Calculations on Rb on Mg's site in MgHgTe2 [R3m] with the study of a defect (r²SCAN+rVV10, against HSE06's band edges, with one trapped carrier's self-interaction removed) yield a defect formation energy at mid-gap under the most favorable growth conditions of 1.60 eV and a mid-gap defect formation energy minimised over sites and allowed chemical potentials of 1.60 eV.

Calculations on γ-Sr2GeSe4 with r²SCAN+rVV10 yield a B_0 of 34 GPa.

Calculations on ordered Ag2Te0.5Se2.5 [#1] with r²SCAN+rVV10 yield a theoretical density of 6.70 g/cm³, an energy above the lowest-energy combination of other phases of 104 meV atom⁻¹ and a cohesive energy of 2.86 eV per atom.

Calculations on τ7-Fe2Al3Si3 with r2SCAN meta-GGA yield an atomic volume of 13.0 A^3/atom. Measurements on it find a volume of 13.52 Å³/atom (294 K, diffraction).

With r2SCAN meta-GGA, we obtain for SnMoO4 [#65] (remark: the magnetic order is undecided) a net magnetic moment μ of 0.33 Bohr magnetons per atom.

Calculations on Rb2CdSiSe4 [I-42m] with r²SCAN+rVV10 yield a ΔE_f of -1.03 eV per atom.

Calculations on KNd2CuS4 [#63] with DD-r²SCANH (remark: 4f levels left out) yield a minimum direct energy gap less the fundamental gap with the dielectric-dependent hybrid DD-r²SCANH of 0.12 eV.

With r2SCAN meta-GGA, we obtain for Ti3Si [P42/n] a theoretical density of 4.35 g/cm³, an energy above the lowest-energy combination of other phases of 8 meV atom⁻¹, a cohesive energy of 5.21 eV per atom and a N(E_F) of 0.69 per eV per atom.

Calculations on the (101) surface of Pd5HgP [#123] with r2SCAN meta-GGA yield a work function Φ of 4.51 eV.

With the study of doping limits (r²SCAN, against HSE06's band edges), we obtain for Tm3Cu3Sb4 [I-43d] an upper limit of the Fermi level under n-type doping, measured down from the CBM of -0.02 eV and a p-type pinning energy relative to the VBM of -0.63 eV.

Calculations on ammonium tetrafluorogallate [#140] with DD-r²SCANH with spin-orbit coupling yield a minimum direct energy gap less the fundamental gap with the dielectric-dependent hybrid DD-r²SCANH of 0.00 eV.

With r²SCANh, we obtain for Cu2SiSe3 [#9] a calculated energy band gap of 1.38 eV.

Calculations on BaSm2W4O16 [#15] with HSE06 hybrid DFT (remark: 4f moments left out) yield a net magnetic moment μ of 0.00 Bohr magnetons per atom.

Calculations on the (010) surface of V20FeSi4C7 [#35] with r2SCAN meta-GGA yield a surface energy γ of 2.82 J m-2.

Calculations on SrCaLaBiO6 [#7] with r²SCAN+rVV10 yield a relative area of the most exposed facet family in the Wulff construction of 30 %.

Calculations on alpha-tungsten semicarbide [#164] with r2SCAN meta-GGA yield a shear modulus μ of 163 GPa and a Young's modulus of elasticity of 421 GPa. In experiments on W2C (phase not stated), the Young's modulus is 420 GPa (293 K).

With DFT-LDA, we obtain for LaPdIn2 [#63] (elements: metals) a lowest formation energy of an A_B + B_A antisite defect pair of 0.68 eV.

Calculations on the (110) surface of TiMn3 [#8] with RPBE yield a RPBE E_ads(N2, molecular) of -1.95 eV.

Calculations on wurtzite beryllia [#186] with HSE06 hybrid DFT yield a net magnetic moment μ of 0.00 Bohr magnetons per atom.

Calculations on InAlO3 [#194] with derived from HSE06, and from the study of doping limits (r²SCAN, against HSE06's band edges) yield an energy span from the hole-doping limit to the electron-doping limit of 3.99 eV.

Calculations on the (116) surface of Ca2Pt7AlP3 [#119] with the study of adsorption in HSE06 (starting from r²SCAN's structures) yield a CO adsorption energy (HSE06) of -1.647 eV.

Calculations on the (110) surface of AgCuCdSiS4 [#7] with r2SCAN meta-GGA (remark: may be polar) yield a surface energy γ of 0.34 J m-2.

With r2SCAN meta-GGA, we obtain for Ba6PtTi5O18 [#156] a theoretical density of 6.41 g/cm³, an energy above the lowest-energy combination of other phases of -5 meV atom⁻¹ and a cohesive energy of 6.22 eV per atom.

With r²SCAN+rVV10, we obtain for K3Ge(OH)S3·H2O [#2] a depth of the hole polaron level of 1.69 eV and a self-trapped hole (STH) binding energy of 0.60 eV.

With r²SCANh, we obtain for scheelite-type strontium tungsten oxide an atomic volume of 14.6 A^3/atom.

With r2SCAN meta-GGA, we obtain for Ca3GaO [#221] a shear modulus μ of 43 GPa and a Young's modulus of elasticity of 103 GPa.

Calculations on PrCuGa2 [Cmcm] with r2SCAN meta-GGA yield a ΔE_f of -0.60 eV per atom.

Calculations on MgCd16Be7O24 [Pm] with r²SCANh yield a net magnetic moment μ of 0.00 Bohr magnetons per atom.

With r²SCAN+rVV10, we obtain for Cu4TiSe4 [#121] a shear modulus μ of 33 GPa and a Young's modulus of elasticity of 85 GPa.

With band alignment in G0W0 (on r²SCAN's bands), we obtain for the (01-120) surface of ordered ZnSe0.8S0.2 [#160] an ionization energy (G0W0) of 6.88 eV, a G0W0 electron affinity of 4.07 eV, a G0W0 driving force for photocatalytic hydrogen evolution at pH 7 of -0.05 eV, a G0W0 driving force for oxygen evolution at pH 7 of 1.62 eV and a lower of the G0W0 driving forces for HER and OER on the most stable facet at pH 7 of -0.05 eV.

With r2SCAN meta-GGA, we obtain for a neutral vacant Th site in Th2Pd2Bi [#127] (μ_Th at the Th-rich limit) a ΔE_f of 2.46 eV.

Calculations on the (112) surface of TiCo2B4 [#71] with RPBE yield an O adsorption energy (RPBE) of -1.11 eV, a C adsorption energy (RPBE) of 2.27 eV and a RPBE adsorption energy difference E_ads(C) − E_ads(O) of 3.383 eV.